DFT results

Calculations on beta-Li3PO4 (Pmn21) with DFT-HSE06 yield a calculated band gap of 8.0 eV. In experiments on Li3PO4 (Pnma), the optical gap is 8.37 eV (single crystal, 78 K, optical absorption edge at K = 100 cm-1).

Calculations on Li2CeP2 (lithium cerium phosphide) (P-3m1) with DFT-HSE06 yield a calculated band gap of 1.5 eV.

Calculations on intermetallic Li6MgPb2 (P-3m1) with DFT-r2SCAN yield a calculated band gap of 0.0 eV.

Calculations on CaErTe2 (calcium erbium telluride) (R-3m) with r2SCAN+rVV10 (remark: 4f levels left out) yield a calculated band gap of 0.0 eV.

With DFT-r2SCAN, we obtain for intermetallic CeNiIn (P-62m) a calculated band gap of 0.0 eV.

Calculations on Ge1 Pb1 Se2 (Pm) with r2SCAN+rVV10 yield a calculated band gap of 0.4 eV.

With DFT-HSE06, we obtain for Li2BaI4 (lithium barium iodide) (I-42d) a calculated band gap of 4.8 eV.

Calculations on CaMg30FeO32 (calcium magnesium iron oxide) (P4/mmm) with r2SCAN+U yield a calculated band gap of 3.4 eV.

With DFT-r2SCAN, we obtain for intermetallic AuInAl (P4/nmm) a calculated band gap of 0.0 eV.

Calculations on As4 K2 Si1 Zn3 (C222) with DFT-HSE06 yield a calculated band gap of 1.0 eV.

With GW (G0W0@r2SCAN), we obtain for Ba4Pt3O9 (barium platinum oxide) (P1) (start: r²SCAN) a calculated band gap of 3.8 eV.

Calculations on Li3Sc5O8 (lithium scandium oxide) (P-4m2) with DFT-r2SCAN yield a calculated band gap of 0.0 eV.

Calculations on stannite Cu2ZnSiTe4 (I-42m) with DD-RSH-CAM with spin-orbit coupling yield a calculated band gap of 1.0 eV. Experiment gives it a band gap of 1.47 eV (tetragonal).

With DD-r2SCANH with spin-orbit coupling, we obtain for In6WO12 (indium tungsten oxide) (R-3) a calculated band gap of 4.5 eV.

Calculations on As1 Na2 O4 Rb1 (I-42m) with DFT-HSE06 yield a calculated band gap of 5.5 eV.

Calculations on Cd1 Cu2 S2 Se2 Si1 (C2) with DFT-HSE06 yield a calculated band gap of 1.9 eV.

With vdW-DF-cx, we obtain for Ta3NbSe2 (tantalum niobium selenide) (P4mm) a calculated band gap of 0.0 eV.

Calculations on AgAlS2 (silver aluminium sulfide) (P3m1) with r2SCAN+rVV10 yield a calculated band gap of 2.3 eV. As measured, AgAlS2 (I-42d) has a band gap of 3.13 eV (single crystal, room-temperature gap).

With an optimally tuned hybrid, we obtain for KErTe2 (potassium erbium telluride) (R-3m) (remark: 4f levels left out) a calculated band gap of 2.6 eV.

Calculations on intermetallic Pd5GaBi (P4/mmm) with DFT-r2SCAN yield a calculated band gap of 0.0 eV.

With DFT-HSE06, we obtain for BaCdO2 (barium cadmium oxide) (Pnma) a calculated band gap of 2.3 eV.

With PBE0, we obtain for Li2ZrTeO6 (R3) a calculated band gap of 5.8 eV. Measurements on it find a band gap of 4.06 eV.

With DFT-HSE06, we obtain for NaCu2NbS4 (sodium copper niobium sulfide) (Ama2) a calculated band gap of 2.7 eV.

Calculations on SrPdTeO6 (P312) with DFT-HSE06 yield a calculated band gap of 3.5 eV.

With HSE06+D3, we obtain for Br1 Dy1 F2 (R-3m) (remark: 4f levels left out) a calculated band gap of 6.3 eV.

Calculations on layered perovskite distrontium iridium tetroxide with DFT-r2SCAN yield a calculated band gap of 0.0 eV. Experiment gives it a band gap of 0.24 eV.

Calculations on Bi4O7 (P-1) with DFT-HSE06 yield a calculated band gap of 2.2 eV. Measurements on it find a band gap of 1.82 eV (powder, UV-vis diffuse reflectance).

With GW (G0W0@r2SCAN), we obtain for corundum-type indium(III) sulfide (start: r²SCAN) a calculated band gap of 1.5 eV. Experimentally, In2S3 (β, I41/amd) has a band gap of 2.0 eV.

With DFT-r2SCAN, we obtain for intermetallic Nb2Pd5Pt5 (C2/m) a calculated band gap of 0.0 eV.

Calculations on KSrPO4 (potassium strontium phosphate) (Pnma) with DFT-HSE06 yield a calculated band gap of 7.2 eV.

Calculations on Ge1 H2 La2 (I4/mmm) with DFT-HSE06 yield a calculated band gap of 0.0 eV.

With HSE06+D3, we obtain for MgCN2 (magnesium cyanamide) (R-3m) a calculated band gap of 5.1 eV.